{"compound": "IrCuAl2", "space_group": "Cmme", "method": "GGA-PBEsol", "remark": "doubtful", "electron-phonon coupling parameter": 0.227, "electron mean free path at 300 K [nm]": 50.44}
{"compound": "BaAl2H2", "space_group": "P-3m1, no. 164", "system": "at the lattice parameters of BaGa2H2", "method": "HSE06 hybrid DFT", "density of electronic states g(E) within roughly 0.2 eV on either side of the Fermi level [states/eV per atom]": 0.047}
{"compound": "Ti5HfN6", "space_group": "P-3m1", "method": "SevenNet-l3i5 (machine-learned potential)", "formation energy per atom [eV atom⁻¹]": -1.77}
{"compound": "Cu4SiGeS6", "space_group": "Cm, no. 8", "method": "r2SCAN meta-GGA", "D_calc [g/cc]": 4.233, "avg. NN distance rNN [Å]": 2.202, "lattice parameter a [Å]": 6.434, "b lattice parameter [Å]": 11.01, "cell length c [Å]": 6.434, "β angle of the conventional unit cell [°]": 109.7}
{"compound": "Sc3FeO", "space_group": "Pm-3m", "system": "-1% biaxial strain in the (111) plane", "method": "SOGGA11", "mean atomic volume [Å3/atom]": 16.7}
{"compound": "B1 ZnO", "system": "uniaxial strain ε = -1.5% along [001]", "method": "r2SCAN meta-GGA", "theoretical smallest direct gap [eV]": 2.913, "expt.": "unstrained ZnO (P63mc): band gap = 3.4 eV (298 K)"}
{"compound": "TiV2C", "space_group": "Cmcm, no. 63", "method": "HSE06 hybrid DFT", "mean atomic volume [Å3/atom]": 11.3}
{"compound": "YSeCl", "space_group": "F-43m, no. 216", "method": "AM05", "strong-absorption onset (α = 10 μm⁻¹) [eV]": 3.033, "reflectance at 589 nm [%]": 22.44, "index of refraction at 589 nm": 2.800, "extinction coefficient κ (λ = 589 nm)": 0.000, "index of refraction at 193 nm": 1.914, "extinction coefficient κ (λ = 193 nm)": 1.360}
{"compound": "SrOsIrSe6", "space_group": "P312", "method": "HSE06 hybrid DFT", "theoretical band gap [eV]": 0.00}
{"compound": "KLiS", "space_group": "P-6m2", "method": "RPA@r²SCAN", "remark": "doubtful: it includes the strain energy of another functional's geometry", "formation energy per atom [eV atom⁻¹]": -1.43}
{"compound": "Ni3PdSi8", "space_group": "Pm-3m, no. 221", "method": "r2SCAN meta-GGA", "D_calc [g/cc]": 5.087, "avg. NN distance rNN [Å]": 2.361, "lattice parameter a [Å]": 5.491, "average nearest-neighbor distance around Ni (CN = 8) [Å]": 2.353, "average nearest-neighbor distance around Pd (CN = 8) [Å]": 2.456}
{"compound": "InGa3AsSb3", "space_group": "R3m, no. 160", "method": "PET-OMat-S (machine-learned potential)", "formation energy per atom [eV atom⁻¹]": -0.13}
{"compound": "GaGeO3", "space_group": "P-31m, no. 162", "method": "GGA-PBEsol", "remark": "without LO-TO splitting", "ω_max(Γ) [cm^-1]": 717}
{"compound": "Cs2Sr2PBi", "space_group": "P4mm", "method": "GGA-PBEsol", "hole effective mass (harmonic mean over directions) [mₑ]": 0.753, "shear modulus (VRH average) [GPa]": 7.98, "E_Hill [GPa]": 20.66, "C11 [GPa]": 33.52, "C12 [GPa]": 5.39}
{"compound": "GeSi2", "space_group": "I41/amd, no. 141", "system": "+2.4% (001) biaxial strain, out-of-plane dimension fixed", "method": "GGA-PBEsol", "E_strain [meV/atom]": 14.22, "⟨σ∥⟩ (tension positive) [GPa]": 4.333}
{"compound": "Ba2MgF6", "space_group": "I4/mmm", "system": "-0.75% biaxial strain in the (001) plane", "method": "r2SCAN meta-GGA", "frequency of the lowest Γ-point optical mode (negative values denote imaginary frequencies) [cm^-1]": 82.22, "orientationally averaged electronic relative permittivity εr,∞": 2.409, "long-wavelength refractive index n∞ averaged over polarisation directions": 1.552, "optical anisotropy Δn (ne − no)": -0.009}
{"compound": "Ni2AuSi", "space_group": "P4/mmm, no. 123", "system": "at the lattice parameters of Ni2AuGa", "method": "HISS", "remark": "doubtful", "magnetization M [μB per atom]": 0.04}
{"compound": "WAlN2", "space_group": "P3m1, no. 156", "method": "PET-MAD-S 1.6 (machine-learned potential)", "shear modulus (VRH average) [GPa]": 134.2, "E_Hill [GPa]": 340.2, "C11 [GPa]": 415.9, "C12 [GPa]": 149.8, "C13 [GPa]": 119.9, "C33 [GPa]": 608.9}
{"compound": "Ag2Ga2GeO6", "space_group": "C2/m, no. 12", "system": "under 9 GPa pressure", "method": "r2SCAN meta-GGA", "mean atomic volume [Å3/atom]": 11.4}
{"compound": "YCo4Ga", "space_group": "F-43m, no. 216", "system": "under uniaxial strain of -3% in the [001] direction, other dimensions fixed", "method": "rMS-RPBEl", "density of electronic states g(E) within roughly 0.2 eV on either side of the Fermi level [states/eV per atom]": 1.028, "DOS spin polarization near EF [%]": -44.79, "maximum local spin moment [μ_B]": 1.183, "E_strain [meV/atom]": 5.421, "uniaxial stress (+ tensile, − compressive) [GPa]": -5.091, "expt.": "unstrained YCo4Ga (alloy, P6/mmm): ordered moment = 0.9 μB (for Co, 293 K, neutron powder diffraction)"}
{"compound": "Ta2V2W3", "space_group": "R-3m, no. 166", "method": "vdW-DF3-opt2", "density of electronic states g(E) within roughly 0.2 eV on either side of the Fermi level [states/eV per atom]": 0.978}
{"compound": "Ga7P3As2Sb2", "space_group": "R3m", "method": "r2SCAN meta-GGA", "remark": "without LO-TO splitting", "ω_max(Γ) [cm^-1]": 366}
{"compound": "Cs2Cu2Cl2IBr", "space_group": "Amm2", "system": "+3% uniaxial strain along [001]", "method": "PET-MAD-S 1.6 (machine-learned potential)", "mean atomic volume [Å3/atom]": 32.1}
{"compound": "PdAgCu", "space_group": "P3m1, no. 156", "method": "r²SCAN+D3(BJ)", "theoretical band gap [eV]": 0.00}
{"compound": "AcLuS3", "space_group": "Cmcm, no. 63", "method": "HSE06 hybrid DFT", "remark": "without LO-TO splitting", "ω_max(Γ) [cm^-1]": 351}
{"compound": "YGdAl4", "space_group": "F-43m", "method": "PBEsol+SOC", "density of electronic states g(E) within roughly 0.2 eV on either side of the Fermi level [states/eV per atom]": 0.585, "maximum local spin moment [μ_B]": 6.871, "largest orbital moment magnitude on any atom [μ_B]": 0.035}
{"compound": "LiBTiO4", "space_group": "I-4", "method": "GGA-PBEsol", "CBM effective mass [mₑ]": 3.37}
{"compound": "hcp Ru", "system": "uniaxial strain ε = -1.5% along [11-20]", "method": "HSE06 hybrid DFT", "mean atomic volume [Å3/atom]": 13.1, "expt.": "unstrained Ru (P63/mmc): volume = 13.57 Å³/atom (diffraction)"}
{"compound": "Sn2PtS3Se3", "space_group": "Cm, no. 8", "system": "+2% (001) biaxial strain, out-of-plane dimension fixed", "method": "DFT-LDA", "remark": "doubtful: it relaxed to a cell whose proportions differ from the given one's by over 8%", "E_strain [meV/atom]": 9.906, "⟨σ∥⟩ (tension positive) [GPa]": 3.560}
{"compound": "CaInN", "space_group": "P4/nmm, no. 129", "method": "HSE06 hybrid DFT", "remark": "doubtful: it includes the strain energy of another functional's geometry", "formation energy per atom [eV atom⁻¹]": -0.53}
{"compound": "Cd4SbAsCl2", "space_group": "I-4", "method": "PET-OMat-S (machine-learned potential)", "formation energy per atom [eV atom⁻¹]": -0.48}
{"compound": "Na4AgF4Br", "space_group": "Cm", "method": "PET-MAD-S 1.6 (machine-learned potential)", "remark": "doubtful: the cell and its end members may not have kept one structure", "mixing energy relative to Ag5F4Br and Na5F4Br in the I4/m structure [meV/atom]": 6.443}